Simulation summary

We ran PBE+D3(BJ) on rhombohedral SbI3 (space group R-3) (at 8 GPa) (remark: without LO-TO splitting) and found that its highest optical phonon frequency at Γ is 194 cm^-1. In the lab, SbI3 (R-3) at ambient pressure shows a highest zone-centre phonon of 177 cm⁻¹ (powder, Au mode, dispersed in Nujol, infrared absorption).
We ran PET-OMat-S (machine-learned potential) on Zr2TaCo2Si3 (space group Cmc2_1, no. 36) and found that its Hill shear modulus is 101.1 GPa, its Hill-averaged Young's modulus is 253.7 GPa, its ν_VRH is 0.254, its longitudinal acoustic velocity (polycrystalline average) is 6.253 km/s, its aggregate shear-wave velocity V_S is 3.590 km/s and its θ_D from the mean sound velocity is 481.8 K.
When LaAlSc2O6 (space group P-3m1, no. 164) is calculated with GGA-PBEsol, the ΔH_f is -3.16 eV atom⁻¹.
When rutile ferrous fluoride is calculated with GGA-PBE (remark: without LO-TO splitting), the highest optical phonon frequency at Γ is 460 cm^-1. Experimentally, it has a highest zone-centre phonon of 494 cm⁻¹ (Raman).
When Nb2Se8I (space group I422, no. 97) is calculated with GGA-PBE, the cell volume per atom is 28.3 Å³ per atom.
When SnGeSi2O8 (space group C2, no. 5) is calculated with GGA-PBEsol, the electron band mass is 0.60 m0.
When BaAg2ZrTe4 (space group Cmm2, no. 35) (+1% uniaxial strain along [100]) is calculated with SevenNet-l3i5 (machine-learned potential), the E_strained − E_unstrained is 0.173 meV per atom and the uniaxial stress (tension positive) is 0.163 GPa.
When YZnTlC2 (space group P-4m2, no. 115) (on the lattice of ScZnTlC2) is calculated with GGA-PBE (remark: doubtful), the DOS within ~0.2 eV of E_F is 0.279 states/eV per atom.
When MnFePtNi9 (space group P4mm) (-1% biaxial strain in the (110) plane) is calculated with GGA-PBE, the net magnetic moment μ is 1.00 μB/atom.
We ran GGA-PBE on a 2D slab of PdTaNbS6 (+3% uniaxial strain along a shortest lattice vector) and found that its electron work function is 5.71 eV.
We ran GGA-PBE on cubic YSn3 and found that its bulk modulus K is 57 GPa.
We ran GW (G₀W₀@PBE) on MgB2ZrO6 (space group R-3, no. 148) and found that its computed band-gap energy is 6.73 eV.
When antiperovskite Sc3InC (space group Pm-3m, no. 221) is calculated with GGA-PBE, the longitudinal acoustic velocity (polycrystalline average) is 6.717 km/s, the aggregate shear-wave velocity V_S is 4.224 km/s and the θ_D from the mean sound velocity is 519.5 K.
We ran r²SCAN on yttrium scandate (YScO3) (space group R-3, no. 148) and found that its cell volume per atom is 13.1 Å³ per atom.
When Mg3SnSe2Te2 (space group Pmmm, no. 47) is calculated with GGA-PBEsol, the DOS within ~0.2 eV of E_F is 0.069 states/eV per atom.
When CsZrCl3 (space group P6_3/mmc, no. 194) is calculated with GGA-PBE, the density is 3.602 g/cc, the mean nearest-neighbour distance is 2.858 Å, the lattice parameter a is 7.920 Å, the unit cell dimension c is 5.609 Å and the mean Zr-site bond distance (CN = 8) is 2.700 Å.
We ran PBE+D3(BJ) on β-GaS (space group P63/mmc) (-1.5% biaxial strain in the (0001) plane) and found that its perpendicular strain ε_⊥ along the (0001) normal is 0.734 %.
We ran GGA-PBEsol on EuZn2Ge2 (space group P4/nmm, no. 129) (+3% biaxial strain in the (110) plane) and found that its perpendicular strain ε_⊥ along the (110) normal is -1.958 %.
When KSbS2 (space group R-3m, no. 166) is calculated with GW (G₀W₀@PBE), the computed minimum direct band gap is 2.026 eV. As measured, KSbS2 (C2/c) has a band gap of 1.67 eV (polycrystal, 300 K, database entry flagged as not calculated).
We ran SevenNet-l3i5 (machine-learned potential) on BP (space group P-6m2) (remark: doubtful: it relaxed to a cell whose proportions differ from the given one's by over 8%) and found that its cell volume per atom is 10.9 Å³ per atom. In experiments on BP (F-43m), the volume is 11.77 Å³/atom (diffraction).
We ran r²SCAN+D4 on InP (space group P63mc) (at 10 GPa) and found that its cell volume per atom is 22.8 Å³ per atom. In experiments on InP (F-43m) at ambient pressure, the volume is 25.27 Å³/atom (diffraction).
When hexagonal molybdenum phosphide (at 3 GPa) is calculated with GGA-PBE, the DOS within ~0.2 eV of E_F is 0.389 states/eV per atom and the ⟨v_F⟩ is 6.227 10⁵ m/s.
We ran r²SCAN on BiScN2 (space group C2/m) and found that its harmonic average of the effective mass of holes over crystal directions is 0.394 m0.
When LaPdGa2 (space group Cmmm, no. 65) (at 9 GPa) is calculated with rSCAN, the computed band-gap energy is 0.00 eV.